## InB3Al2N6 (Cm, no. 8)
PET-MAD-S 1.6 (machine-learned potential) results
remark: without LO-TO splitting
highest zone-center phonon: 1308 cm⁻¹

## ordered MgSi0.25Ge0.75N2 (P1, no. 1)
MACE-MPA-0 (machine-learned potential) results
remark: without LO-TO splitting
highest zone-center phonon: 780 cm⁻¹

## cubic K3Bi (Fm-3m, no. 225)
PBEsol results
remark: without LO-TO splitting
highest zone-center phonon: 112 cm⁻¹

## Li4WO4 (I4/m)
PET-OMAD-S (machine-learned potential) results
remark: without LO-TO splitting
highest zone-center phonon: 824 cm⁻¹

## AlGa2N3 (Cmc21, no. 36), uniaxial strain ∥ [010]: +1.2%
PBEsol results
remark: without LO-TO splitting
highest zone-center phonon: 698 cm⁻¹

## Th2BiN2 (I4/mmm, no. 139), P = 1 GPa
PBEsol results
remark: without LO-TO splitting
highest zone-center phonon: 552 cm⁻¹

## Ba2TiSnO6 (Amm2), +2.4% uniaxial strain along [100], other dimensions held
PBEsol results
remark: without LO-TO splitting
highest zone-center phonon: 652 cm⁻¹

## KLi6BiO6 (R-3m, no. 166)
PBE results
remark: without LO-TO splitting
highest zone-center phonon: 550 cm⁻¹

## BeCl2 (Ibam, no. 72), in the unit cell of BeBr2
rev-vdW-DF2 results
remark: without LO-TO splitting
highest zone-center phonon: 639 cm⁻¹

## CdZnO2 (P3m1), +1.5% biaxial strain in the (0001) plane
PBE results
remark: without LO-TO splitting
highest zone-center phonon: 496 cm⁻¹

## ordered Sn0.25Si0.25Ge0.5 (P3m1, no. 156)
PET-MAD-S 1.6+D3(BJ) (machine-learned potential) results
remark: without LO-TO splitting
highest zone-center phonon: 390 cm⁻¹

## hexagonal K3Sb
PET-OMAD-S (machine-learned potential) results
remark: without LO-TO splitting
highest zone-center phonon: 130 cm⁻¹

## Cd2ZnN2 (I4/mmm)
MACE-MPA-0 (machine-learned potential) results
remark: without LO-TO splitting
highest zone-center phonon: 629 cm⁻¹

## CaGa2 (Fd-3m)
PBEsol results
remark: without LO-TO splitting
highest zone-center phonon: 227 cm⁻¹

## TiWO5 (Pmn21, no. 31)
PET-MAD-S 1.6 (machine-learned potential) results
remark: without LO-TO splitting
highest zone-center phonon: 994 cm⁻¹

## Zn3SSe2 (I-4m2, no. 119), uniaxial strain ∥ [001]: -2%
MACE-MPA-0 (machine-learned potential) results
remark: without LO-TO splitting
highest zone-center phonon: 275 cm⁻¹

## AgCuCoSn (R3m, no. 160)
PET-OMat-S (machine-learned potential) results
remark: without LO-TO splitting
highest zone-center phonon: 195 cm⁻¹

## ordered Hf0.5Ti0.5O2 (I-4m2, no. 119)
SevenNet-0 (machine-learned potential) results
remark: without LO-TO splitting
highest zone-center phonon: 621 cm⁻¹

## gamma-TiH (P42/mmc, no. 131), +3% biaxial strain parallel to (001)
PBE results
remark: without LO-TO splitting
highest zone-center phonon: 1385 cm⁻¹

## Cs3ClBr2 (P-6m2, no. 187)
LDA results
remark: without LO-TO splitting
highest zone-center phonon: 146 cm⁻¹

## ordered InP0.5As0.5 (Pm, no. 6)
GFN1-xTB (tight binding) results
remark: without LO-TO splitting
highest zone-center phonon: 335 cm⁻¹

## rutile (TiO2), biaxially strained by -3% in the (001) plane, cell otherwise fixed
PET-OMat-S (machine-learned potential) results
remark: without LO-TO splitting
highest zone-center phonon: 847 cm⁻¹
measured: unstrained TiO2 (rutile, P42/mnm): highest zone-centre phonon = 826 cm⁻¹ (B2g, highest Raman-active mode)

## TaAs (I41md, no. 109), biaxially strained by -2.25% in the (001) plane, cell otherwise fixed
LDA results
remark: without LO-TO splitting
highest zone-center phonon: 289 cm⁻¹
measured: unstrained TaAs (non-centrosymmetric body-centred tetragonal, I41md): highest zone-centre phonon = 260.9 cm⁻¹ (single crystal, 300 K, polarized Raman scattering)

## Ti5W3C4 (R3m)
PET-MAD-S 1.6 (machine-learned potential) results
remark: without LO-TO splitting
highest zone-center phonon: 665 cm⁻¹